Calculated properties

spinel CuCrTiS₄ in Imma, No. 74, (100)-plane biaxial strain: +0.5% / LDA / theoretical electronic band gap: 0.00 eV
ZrTiWSi₆ in P2, No. 3, (001)-plane biaxial strain: -0.75% / PBEsol / N(E) within ~0.2 eV of EF: 0.249 states/eV per atom / strain energy Es: 2.259 meV atom⁻¹ / average in-plane normal stress (+ tensile, − compressive): -3.339 GPa
InGaS₂, freestanding sheet, in-plane strain: +3%, biaxial / r2SCAN (remark: doubtful) / E_vac − E_CBM: 4.78 eV
L12-ordered CoPd₃, in the unit cell of Pd₃Ir / SevenNet-l3i5 (machine-learned potential) / polycrystalline longitudinal sound velocity: 4.781 km s⁻¹ / transverse sound velocity vt of the polycrystalline aggregate: 2.349 km s⁻¹ / Debye characteristic temperature from elastic data: 317.0 K
CsKNb₂O₆ in P4/mmm, No. 123 / MACE-MPA-0 (machine-learned potential) / K0: 158 GPa
Zr₂Pt₃S₂Se₈ in P3̄m1, No. 164, [112̄0] axis strained uniaxially by +1.2% / GFN1-xTB (tight binding) (remark: doubtful: it relaxed to a cell whose proportions differ from the given one's by over 8%) / volume per atom: 20.2 Å³/atom
InSc2AlN4 in P-4m2 / r2SCAN / volume per atom: 13.7 Å³/atom
ScLuF6 in P2/m / PBE (remark: doubtful) / directionally averaged hole effective mass (harmonic mean): 1.998 mₑ
Mo₃ReS₈ in Imm2, No. 44, [100] axis strained uniaxially by +1.2% / PBE+D3(BJ) / lattice constant a: 3.171 Å / b lattice parameter: 24.03 Å / c: 5.438 Å / mass per unit volume: 5.855 g/cm^3 / ⟨dNN⟩: 2.392 Å / shortest Mo nearest-neighbour distance: 2.397 Å
CaCd₂AsBi in P3m1, No. 156 / PET-OMAD-S (machine-learned potential) (remark: without LO-TO splitting) / highest phonon wavenumber at q = 0 (without LO–TO splitting): 163 cm-1
TaTi₂C₃ in P6̄m2, No. 187 / PBE / volume per atom: 12.5 Å³/atom
Co3Au3Sn2 in Amm2 / PET-OMat-S (machine-learned potential) (remark: doubtful: it relaxed to a cell whose proportions differ from the given one's by over 8%) / formation energy: 0.16 eV per atom
Co₄GeTi in P6̄m2, No. 187, under 10 GPa pressure / PBE / lattice constant a: 3.988 Å / c: 4.899 Å / mass per unit volume: 8.768 g/cm^3 / ⟨dNN⟩: 2.351 Å / shortest Ge nearest-neighbour distance: 2.302 Å / longest Ge–neighbour distance in the first coordination sphere: 2.607 Å
rock salt zirconium monocarbide, under 10 GPa pressure / PBEsol / N(E) within ~0.2 eV of EF: 0.150 states/eV per atom / direction-averaged Drude plasma frequency: 3.282 eV / directionally averaged resistivity–mean free path product: 29.75 10⁻¹⁶ Ω m²
SnGeO4 in I-4m2, -1.2% uniaxial strain along [001] / HSE06@PBE / theoretical electronic band gap: 2.73 eV
titanium(III) fluoride (TiF₃), freestanding sheet / HSEsol / highest spin moment of any atom: 0.930 Bohr magnetons
HgZnI₄, freestanding sheet / PBE / theoretical smallest direct gap: 2.057 eV
tantalum digermanide (TaGe₂) in I4/mmm, No. 139, under 9 GPa pressure / r2SCAN / theoretical electronic band gap: 0.00 eV [experimental value: TaGe2 (phase not stated) at ambient pressure: band gap 0 eV (metallic, no gap)]
lead metastannate (PbSnO₃) in P4mm, No. 99 / PBEsol / volume per atom: 13.7 Å³/atom [experimental value: PbSnO3 (Fd-3m): volume 15.39 Å³/atom (diffraction)]
W₃MoS₈ in P6̄m2, No. 187 / PBE+D3(BJ) / volume per atom: 17.4 Å³/atom
TlAg₃Se₂ in C2/m, No. 12, (001)-plane biaxial strain: -1.6% / PET-OMAD-S (machine-learned potential) / strain energy Es: 2.084 meV atom⁻¹ / average in-plane normal stress (+ tensile, − compressive): -0.902 GPa
Mg₃ZnS₄ in Pm3̄m, No. 221, (001)-plane biaxial strain: -2.25% / r2SCAN (remark: without LO-TO splitting) / highest phonon wavenumber at q = 0 (without LO–TO splitting): 360 cm-1
Sr2FeSi2O7 in P-421m / PBE+U / lattice constant a: 8.213 Å / c: 5.195 Å
SnCdSeTe in P4/mmm, No. 123 / PBEsol / formation energy: -0.32 eV per atom